Calculated properties

Compound & Symmetry & Case & experiment & Method & Remark & Result \\
\hline
TaVS5 & Pmm2 & - & - & DFT-LDA & - & unit cell dimension a 4.586 Å; b-axis length 8.204 Å; unit-cell parameter c 7.402 Å; theoretical density 4.677 g/cm³; mean nearest-neighbor separation 2.283 Å; minimum first-shell distance around V 2.165 Å \\
R-Nb$_{2}$O$_{5}$ & No. 12 & - & Nb2O5 (phase not stated): density = 4.55 g/cm³ & DFT (PBE) & doubtful: the pseudopotential, basis or grid may have caused an error & unit cell dimension a 12.90 Å; b-axis length 3.835 Å; unit-cell parameter c 4.034 Å; theoretical density 4.422 g/cm³; mean nearest-neighbor separation 1.848 Å; minimum first-shell distance around Nb 1.758 Å \\
B1 ZrN & - & +2% uniaxial strain along [111] & unstrained ZrN (cubic, Fm-3m): a = 4.56 Å (298 K), density = 7.3 g/cm³ (293 K) & DFT (PBEsol) & - & unit cell dimension a 4.565 Å; theoretical density 7.352 g/cm³; mean nearest-neighbor separation 2.282 Å; minimum first-shell distance around N 2.282 Å; d$_{max}$ from N to its first coordination shell 2.282 Å; average lateral strain -0.574 % \\
6H-ZnS & P63mc & -3% biaxial strain in the (0001) plane & unstrained ZnS (6H, P63mc): a = 3.82, c = 18.71 Å, density = 4.099 g/cm³ & DFT (PBE) & - & unit cell dimension a 3.730 Å; unit-cell parameter c 19.22 Å; theoretical density 4.193 g/cm³; mean nearest-neighbor separation 2.319 Å; minimum first-shell distance around Zn 2.318 Å; d$_{max}$ from Zn to its first coordination shell 2.345 Å \\
chalcopyrite CuGaSe$_{2}$ & - & - & a = 5.618, c = 11.01 Å (chalcopyrite, 298 K), density = 5.56 g/cm³ (chalcopyrite) & DFT (PBEsol) & - & unit cell dimension a 5.590 Å; unit-cell parameter c 11.12 Å; theoretical density 5.568 g/cm³; mean nearest-neighbor separation 2.402 Å \\
rhombohedral TiCrCSi & No. 160 & -1.5% uniaxial strain along [0001] & - & r2SCAN meta-GGA & - & unit cell dimension a 2.978 Å; unit-cell parameter c 18.45 Å; theoretical density 4.922 g/cm³; mean nearest-neighbor separation 2.144 Å; minimum first-shell distance around Si 2.536 Å; d$_{max}$ from Si to its first coordination shell 2.978 Å \\
orthorhombic ordered FeS$_{0.5}$Se$_{0.5}$ & No. 21 & - & - & DFT (PBE) & - & unit cell dimension a 5.383 Å; b-axis length 5.453 Å; unit-cell parameter c 5.139 Å; theoretical density 4.903 g/cm³; mean nearest-neighbor separation 2.269 Å \\
cubic MgDy$_{4}$Co & No. 216 & - & - & DFT (PBE) & - & unit cell dimension a 13.53 Å \\
tetragonal TiVO$_{4}$ & No. 119 & +1% biaxial strain in the (110) plane & - & DFT (PBEsol) & - & unit cell dimension a 3.743 Å; unit-cell parameter c 9.456 Å; theoretical density 4.083 g/cm³; mean nearest-neighbor separation 1.913 Å; minimum first-shell distance around V 1.905 Å; d$_{max}$ from V to its first coordination shell 1.932 Å \\
rhombohedral Lu$_{2}$GaAlO$_{6}$ & No. 146 & - & - & DFT (PBEsol) & doubtful & unit cell dimension a 5.280 Å; mean distance d$_{avg}$ of the 6 nearest atoms from the Lu site 2.211 Å \\
PdTeSe & P3m1 & - & - & rev-vdW-DF2 & - & unit cell dimension a 3.931 Å; unit-cell parameter c 4.967 Å; theoretical density 7.818 g/cm³; mean nearest-neighbor separation 2.627 Å \\
Ag2NiSn & Fm-3m & - & - & DFT (PBE) & - & unit cell dimension a 6.516 Å; theoretical density 9.437 g/cm³; mean nearest-neighbor separation 2.822 Å \\
α-LiBO$_{2}$ & - & - & a = 5.853, b = 4.346 Å (monoclinic, infinite BO2 chains, single crystal, P2_1/c setting, single-crystal XRD, on the paper's own axes), density = 2.18 g/cm³ & r2SCAN meta-GGA & - & unit cell dimension a 5.838 Å; b-axis length 4.357 Å; unit-cell parameter c 6.367 Å; theoretical density 2.261 g/cm³; mean nearest-neighbor separation 1.493 Å; β angle of the conventional unit cell 115.5 deg \\
Ge3C & P-4m2 & - & - & DFT (PBE) & - & unit cell dimension a 3.644 Å; unit-cell parameter c 5.295 Å; theoretical density 5.430 g/cm³; mean nearest-neighbor separation 2.191 Å; minimum first-shell distance around C 2.123 Å; d$_{max}$ from C to its first coordination shell 2.123 Å \\
trigonal ordered Ta$_{0.25}$Nb$_{0.75}$Se$_{2}$ & No. 156 & - & - & PBE+D3(BJ) & - & unit cell dimension a 3.421 Å; unit-cell parameter c 24.52 Å; theoretical density 7.292 g/cm³; mean nearest-neighbor separation 2.591 Å \\
monoclinic In$_{8}$P$_{3}$As$_{2}$Sb$_{3}$ & No. 6 & - & - & DFT (PBEsol) & - & unit cell dimension a 7.559 Å; b-axis length 8.718 Å; unit-cell parameter c 7.569 Å; theoretical density 5.386 g/cm³; mean nearest-neighbor separation 2.613 Å; β angle of the conventional unit cell 109.3 deg \\
hexagonal Hg & No. 191 & - & - & DFT (PBE) & doubtful & unit cell dimension a 5.535 Å; unit-cell parameter c 3.253 Å; mean nearest-neighbor separation 3.215 Å; shortest Hg–X distance (X any atom) 3.196 Å \\
NaLiTa2O6 & R32 & - & - & DFT (PBE) & - & unit cell dimension a 5.400 Å; unit-cell parameter c 13.75 Å; theoretical density 6.998 g/cm³; mean nearest-neighbor separation 2.037 Å; minimum first-shell distance around O 1.983 Å; d$_{max}$ from O to its first coordination shell 2.135 Å \\
monoclinic Ta$_{2}$Nb$_{2}$CN$_{3}$ & No. 8 & - & - & r2SCAN meta-GGA & - & unit cell dimension a 10.39 Å; b-axis length 3.118 Å; unit-cell parameter c 5.454 Å; theoretical density 11.46 g/cm³; mean nearest-neighbor separation 2.160 Å; β angle of the conventional unit cell 99.39 deg \\
GeSe & - & two-dimensional structure & - & DFT (PBEsol) & - & unit cell dimension a 3.940 Å; b-axis length 4.052 Å; mean nearest-neighbor separation 2.506 Å; thickness t measured between outermost atomic centres 2.652 Å; minimum first-shell distance around Se 2.506 Å; d$_{max}$ from Se to its first coordination shell 2.670 Å \\
Ga2Al3As5 & I-4m2 & - & - & DFT (PBE) & - & unit cell dimension a 4.063 Å; unit-cell parameter c 28.63 Å; theoretical density 4.181 g/cm³; mean nearest-neighbor separation 2.483 Å \\
orthorhombic ordered Hf$_{0.25}$Ti$_{0.75}$Si$_{2}$ & No. 21 & - & - & DFT (PBEsol) & - & unit cell dimension a 8.284 Å; b-axis length 8.618 Å; unit-cell parameter c 4.830 Å; theoretical density 5.266 g/cm³; mean nearest-neighbor separation 2.541 Å; minimum first-shell distance around Hf 2.628 Å \\
monoclinic NaLiMn$_{3}$O$_{6}$ & No. 5 & - & - & DFT (PBEsol) & - & unit cell dimension a 5.306 Å; b-axis length 8.424 Å; unit-cell parameter c 5.493 Å; theoretical density 4.197 g/cm³; mean nearest-neighbor separation 1.954 Å; β angle of the conventional unit cell 110.5 deg \\
orthorhombic Si$_{4}$CGe$_{3}$ & No. 38 & -1.6% uniaxial strain along [010] & - & DFT (PBEsol) & - & unit cell dimension a 3.717 Å; b-axis length 7.353 Å; unit-cell parameter c 10.60 Å; theoretical density 3.922 g/cm³; mean nearest-neighbor separation 2.158 Å; minimum first-shell distance around Si 1.977 Å \\